First-principles data

formula  space group  functional  remark  result  experiment
inverse spinel CuFe2O4  Imma  r2SCAN+D3  D3 may have made this false  spin moment of Cu 0.61 μB; spin moment of Fe 3.79 μB  -
Cu2O(SO4)  C2/m  r2SCAN  -  spin moment of Cu 0.65 μB  ordered moment 0.86 μB (monoclinic dolerophanite, for Cu, 1.5 K, neutron powder diffraction)
paramelaconite (Cu$_4$O$_3$)  -  rVV10  -  spin moment of Cu 0.43 μB  ordered moment 0.46 μB (for Cu, on Cu²⁺, the only magnetic site, by neutron diffraction, on a natural single crystal)
orthorhombic yttrium barium copper oxide  -  PBEsol  -  spin moment of Cu 0.00 μB  -
BaCuDy$_2$O$_5$  Pnma, #62  r2SCAN  4f moments left out  spin moment of Cu 0.63 μB  -
Y-124 (Y124)  -  revPBE  -  spin moment of Cu 0.00 μB  -
francisite (BiClCu$_3$O$_8$Se$_2$)  -  HSE06  -  spin moment of Cu 0.75 μB  -
green phase BaCuO$_5$Tm$_2$  -  LDA  4f moments left out  spin moment of Cu 0.51 μB  -
cesium tetrachlorocuprate  Pnma, #62  vdW-DF-cx  -  spin moment of Cu 0.49 μB  -
lithium copper vanadate  Imma, #74  BLYP  it relaxed far from the starting structure  spin moment of Cu 0.55 μB  ordered moment 0.31 μB (for Cu, by neutron diffraction, on a single crystal)
BaCuHo$_2$O$_5$  Pnma, #62  HSEsol  4f moments left out  spin moment of Cu 0.70 μB  -
Tl-2212 (Tl-2212)  -  HSE06+D3  -  spin moment of Cu 0.65 μB  -